Q: What does LDA give for a 2D sheet of orthorhombic Ge2SSe (No. 26) (number of layers: 2)?
A: The computed band-gap energy is 1.07 eV.
Experiment gives bulk Ge2SSe (alloy, Pnma) a band gap of 1.28 eV (optical absorption).

Task: estimate the LDA result for the (111) surface of antifluorite Li2S (Fm-3m) (13.1 Å film).
Answer: computed band-gap energy 3.45 eV